Calculations on LaZr2Ir2 [I4/mmm] with DFT-r2SCAN yield a mean atomic volume of 22.8 A^3/atom.

Calculations on ScNi$_{2}$Ga$_{3}$ [P6/mmm] with DFT-r2SCAN yield a mean atomic volume of 14.5 A^3/atom.

With DFT-r2SCAN, we obtain for Sr$_{2}$Mg$_{3}$Zn$_{4}$ [Cmce] a mean atomic volume of 23.6 A^3/atom.

Calculations on La$_{4}$RuPt [C2/c] with DFT-r2SCAN yield a mean atomic volume of 30.7 A^3/atom.

With r2SCAN+rVV10, we obtain for CaMgSbI [R$\bar{3}$m] a mean atomic volume of 33.1 A^3/atom.

With r2SCAN+rVV10, we obtain for Rb$_{3}$GdP$_{2}$S$_{8}$ [P2$_{1}$] a mean atomic volume of 26.2 A^3/atom.

Calculations on Mg$_{2}$Ir$_{2}$Ge [C2/c] with DFT-r2SCAN yield a mean atomic volume of 17.6 A^3/atom.

With DFT-r2SCAN, we obtain for LiBaGdS$_{3}$ [C2/m] a mean atomic volume of 24.7 A^3/atom.

Calculations on Mn$_{3}$TiP$_{6}$Te$_{2}$O$_{24}$ [R3] with r2SCAN+U yield a mean atomic volume of 13.5 A^3/atom.

With DFT-r2SCAN, we obtain for CaGdON [P4/mmm] a mean atomic volume of 14.7 A^3/atom.

With DFT-r2SCAN, we obtain for AuIn [Cmcm] a mean atomic volume of 21.1 A^3/atom.

Calculations on AgGa$_{2}$S$_{4}$ [P$\bar{4}$2m] with DFT-r2SCAN yield a mean atomic volume of 22.2 A^3/atom.

With DFT-r2SCAN, we obtain for La$_{2}$AgAlS$_{5}$ [Cmc2$_{1}$] a mean atomic volume of 22.1 A^3/atom.

Calculations on NaIn5S8 [F-43m] with DFT-r2SCAN yield a mean atomic volume of 23.5 A^3/atom.

With DFT-r2SCAN, we obtain for ZrNbGa$_{6}$ [P4/mmm] a mean atomic volume of 16.4 A^3/atom.

Calculations on Ca$_{3}$ZnIn [Cmcm] with DFT-r2SCAN yield a mean atomic volume of 29.7 A^3/atom.

Calculations on Sr$_{3}$Pt$_{2}$Ge$_{4}$ [C2/m] with DFT-r2SCAN yield a mean atomic volume of 23.8 A^3/atom.

Calculations on SrNi$_{2}$Zn$_{2}$ [I4/mmm] with DFT-r2SCAN yield a mean atomic volume of 17.4 A^3/atom.

Calculations on Mg$_{2}$Pd$_{3}$Al [P$\bar{3}$m1] with DFT-r2SCAN yield a mean atomic volume of 15.1 A^3/atom.

In experiments on C4H12Cl4S2Sn (P21/c), the volume is 13.74 Å³/atom (173 K, diffraction). Calculations on C4H12Cl4S2Sn [P21/c] with r2SCAN+rVV10 yield a mean atomic volume of 13.1 A^3/atom.

Calculations on TlBi$_{2}$MnO$_{6}$ [P1] with r2SCAN+U yield a mean atomic volume of 14.3 A^3/atom.

With r2SCAN+U, we obtain for Cs2UBr2F4 [No. 71] a mean atomic volume of 29.9 A^3/atom.

With DFT-r2SCAN, we obtain for RuIrCuSi [F$\bar{4}$3m] a mean atomic volume of 12.6 A^3/atom.

With DFT-r2SCAN, we obtain for ordered Hf$_{0.5}$Zr$_{0.5}$Co$_{2}$ [F$\bar{4}$3m] a mean atomic volume of 13.8 A^3/atom.

Calculations on Sr$_{3}$Cu$_{2}$Ga$_{4}$ [C2/m] with DFT-r2SCAN yield a mean atomic volume of 23.8 A^3/atom.

With r2SCAN+U+rVV10, we obtain for Cs$_{2}$Fe$_{2}$Br$_{7}$ [Cm] a mean atomic volume of 38.0 A^3/atom.

With DFT-r2SCAN, we obtain for VRuRh$_{2}$ [P4/mmm] a mean atomic volume of 13.4 A^3/atom.

With r2SCAN+rVV10, we obtain for Ba4PtSeBr2 [P2/m] a mean atomic volume of 36.5 A^3/atom.

Calculations on Zr$_{3}$InN [C2/m] with DFT-r2SCAN yield a mean atomic volume of 18.7 A^3/atom.

With r2SCAN+U, we obtain for CsK$_{2}$NpCl$_{6}$ [P2$_{1}$/c] a mean atomic volume of 35.8 A^3/atom.

Calculations on Nb$_{14}$PdPt [Cmmm] with DFT-r2SCAN yield a mean atomic volume of 17.6 A^3/atom.

Calculations on HfZr$_{6}$Nb [Amm2] with DFT-r2SCAN yield a mean atomic volume of 22.5 A^3/atom.